In2TeSe in R3m was studied in LDA, where its volume equals 30.6 Å³ per atom. RuPtNi2Si4 in Pm (-1.5% [100] uniaxial strain) was studied in PET-MAD-S 1.6 (machine-learned potential), where its volume equals 13.2 Å³ per atom. Within PBEsol, TiVSi4 in Amm2 is found to have a density of 4.391 g/cm³, a mean distance to the nearest neighbour of 2.468 Å, a lattice constant a of 3.550 Å, a lattice constant b of 3.456 Å, a lattice constant c of 13.02 Å and a mean distance from the V site to its 10 nearest neighbours of 2.584 Å. Experiment gives Al2O3 (R-3c) a band gap of 9.0 eV. Within HSE06@PBE, sapphire (aluminum(III) oxide) is found to have a calculated band gap of 7.98 eV. Ge11Sn3 in Cm was studied in PET-OMAD-S (machine-learned potential), where its energy of formation equals 0.03 eV per atom. Within SevenNet-l3i5 (machine-learned potential), Hf3N4 (trihafnium tetranitride) in I-43d is found to have a volume of 15.7 Å³ per atom. bcc elemental tantalum was studied in PBE, where its density of states within about 0.2 eV of the Fermi level equals 1.331 states/eV per atom and its mean Fermi velocity equals 5.953 10⁵ m/s. Within r2SCAN, Ti3SiO8 in Cmmm is found to have a calculated smallest direct gap of 1.960 eV. Within HSEsol, a sheet of HfSnSe2Te2 (remark: doubtful: this k-mesh is coarse for a metal) is found to have a work function of 5.74 eV. Ga2Al3NAs4 in I-4m2 was studied in PBEsol, where its calculated band gap equals 0.40 eV. Ag2PbGeO4 in P-3m1 (pressure: 4 GPa) was studied in LDA, where its volume equals 14.0 Å³ per atom. ZnIn in P-6m2 was studied in PBE, where its density equals 6.722 g/cm³, its mean distance to the nearest neighbour equals 2.938 Å, its lattice constant a equals 3.449 Å, its lattice constant c equals 4.321 Å and its mean distance from the Zn site to its 12 nearest neighbours equals 3.194 Å. CrV3O6F2 in Amm2 was studied in r2SCAN, where its largest spin moment on one atom equals 2.880 μB. Within PBE, Li2TaNbS6 in R3 (-1% biaxial strain in the (0001) plane) is found to have a calculated smallest direct gap of 0.925 eV. HfZrN in Cmmm was studied in PBE, where its energy of formation equals -1.26 eV per atom. Within optB88-vdW, Pb2TeS in Ima2 (remark: doubtful: it includes the strain energy of another functional's geometry) is found to have an energy of formation of -0.37 eV per atom. hcp Nb in P63/mmc was studied in MACE-MPA-0 (machine-learned potential) (remark: without LO-TO splitting), where its top optical phonon equals 195 cm⁻¹. L10 NiZn (ε_biax = -0.8% in the (001) plane) was studied in rSCAN, where its density of states within about 0.2 eV of the Fermi level equals 0.291 states/eV per atom and its mean Fermi velocity equals 7.888 10⁵ m/s. Within PBEsol, BaSnHf2O6 in Amm2 (+1% [100] uniaxial strain) is found to have a calculated band gap of 3.36 eV. In the lab, ZnSe0.5Te0.5 (alloy, F-43m) shows a band gap of 2.3 eV. Within WC, Zn2SeTe in P3m1 is found to have a calculated smallest direct gap of 0.315 eV. Ba2TiSnO6 in Fm-3m (ε_biax = +2.4% in the (001) plane) was studied in rigid-ion Morse (force field), where its energy relative to the unstrained cell equals 10.78 meV/atom and its mean in-plane stress, positive in tension equals 5.158 GPa. Within LDA, SnGeSi2O8 in Pmmm (+2.4% [010] uniaxial strain) is found to have a calculated smallest direct gap of 1.897 eV. As measured, unstrained TiO2 (P42/mnm) has a volume of 10.39 Å³/atom (300 K, diffraction). Within PBEsol, TiO2-II in Pbcn (+1% uniaxial strain along [010]) is found to have a volume of 10.2 Å³ per atom. Li2NbSbO6 in R3 was studied in SevenNet-l3i5 (machine-learned potential), where its volume equals 11.8 Å³ per atom. Measurements on unstrained CoSe (P63/mmc) find a volume of 15.12 Å³/atom (diffraction). CoSe (cobalt monoselenide) in Cmcm (ε_biax = +2% in the (001) plane) was studied in PBE, where its volume equals 15.2 Å³ per atom. In4Se3S in P3m1 was studied in PET-OMat-S+D3(BJ) (machine-learned potential), where its energy of formation equals -0.51 eV per atom. Within PBEsol, RhNi2Cu in Cmmm (remark: doubtful) is found to have a spin polarisation near the Fermi level of -14.87 %. Within LDA, SnGe2SiO8 in Pmm2 (remark: doubtful: it includes the strain energy of another functional's geometry) is found to have an energy relative to the Imm2 order of 2.328 meV/atom. Na3NbO8 in I-42m was studied in PBEsol (remark: without LO-TO splitting), where its top optical phonon equals 906 cm⁻¹. Measurements on unstrained Ga0.5In0.5P (CuPt-ordered, R3m) find a band gap of 1.85 eV (298 K, ordered alloy, smallest gap observed). CuPt-ordered InGaP2 in R3m (ε_biax = +0.75% in the (0001) plane) was studied in HSE06@PBE, where its calculated smallest direct gap equals 1.166 eV. Within rigid-ion Morse (force field), cubic BaZrO3 in Pm-3m (+2% uniaxial strain along [111], other dimensions held) is found to have an energy relative to the unstrained cell of 5.196 meV/atom and a uniaxial stress, positive in tension of 5.545 GPa. Within LDA, SrYGaO4 in I4mm (pressure: 4 GPa) is found to have a mean electron mass of 0.57 electron masses.